DFT results

## CuPt-ordered GaAlAs2, (11-20)-oriented surface, 10.1 Å film
DFT (PBEsol) results
surface energy γ: 0.8 J/m²

## monoclinic WMoS4 in Cm, monoclinic, 2D slab, 2 layers
PET-OMAD-S+D3(BJ) (machine-learned potential) results
energy of cleavage: 0.9 J/m²

## monoclinic ScGaO3 in C2/m, monoclinic, (001)-oriented surface, 11.7 Å film
DFT (PBE) results
mean distance to the closest neighbouring atom: 1.893 angstrom
slab thickness between the outermost nuclei: 10.60 angstrom
minimum atomic pair distance r_min: 1.821 angstrom

## RuO2 in P42/mnm, (001) surface, 15.5 Å film
DFT (PBE) results
work function φ: 4.4 eV
lab value: RuO2 (P42/mnm): work function 4.95 eV (uniformly oxidised above 600 C)

## rhombohedral Ti2CN in R-3m, rhombohedral
DFT (PBEsol) results
unit cell dimension a: 3.001 angstrom
unit cell dimension c: 14.76 angstrom

## Rh5Ga2As in Pbam, neutral Rh vacancy (next to 2 As, 4 Ga and 8 Rh), 32-atom cell, from the pure elements
DFT (PBEsol) results
defect formation energy: 1.3 eV

## TaC, slab model of the (001) surface, about 9 Å thick, with Zr for the outermost Ta
SCAN results
work function φ: 3.1 eV

## GeSi5N8 in I-4, neutral Li interstitial, 28-atom cell
DFT (PBE) results
maximum host-atom displacement: 0.248 angstrom

## YSc5In2N8 in R3m, neutral In vacancy (site 2 of 2), 48-atom cell
DFT (r2SCAN) results
remark: doubtful: the moment doesn't fit the electron count, so bands are partly filled on this k-mesh
net magnetic moment of the simulation cell (spin only): 1.625 Bohr magnetons
maximum site-projected spin moment: 0.235 Bohr magnetons

## rhombohedral GeSe in R3m, sheet, 1 layer
rev-vdW-DF2 results
energy of cleavage: 0.5 J/m²

## monoclinic HfTiSe4 in C2/m, monoclinic
DFT (LDA) results
mean density of states in a window of roughly ±0.2 eV centred on E_F: 0.228 states/eV per atom

## rhombohedral Zn5S4Se in R3m, rhombohedral, In_Zn center (site 4 of 5), 1 in 20
revTPSS results
remark: doubtful: the moment doesn't fit the electron count, so bands are partly filled on this k-mesh
net magnetic moment of the simulation cell (spin only): 0.712 Bohr magnetons
maximum site-projected spin moment: 0.155 Bohr magnetons

## trigonal SnSSe in P-3m1, trigonal, 2D slab, 1 layer
HSE06@PBE results
computed energy gap: 1.6 eV
lab value: SnSSe (alloy, P-3m1): band gap 1.59 eV (nanostructure, diffuse reflectance)

## Hf3Ti2Ga3 in P63/mcm, neutral Ga-on-Hf antisite, 32-atom cell, from the pure elements
DFT (PBEsol) results
defect formation energy: 0.8 eV

## rhombohedral La2AlGaO6 in R-3, rhombohedral
DFT (LDA) results
remark: doubtful
direction-averaged hole mass m_h (harmonic mean): 1.665 m_e

## monoclinic Ge3Si3N8 in C2, monoclinic, In_Si center (site 2 of 2), 1 in 6
DFT (PBE) results
remark: doubtful: it includes the strain energy of another functional's geometry
substitutional energy: 4.0 eV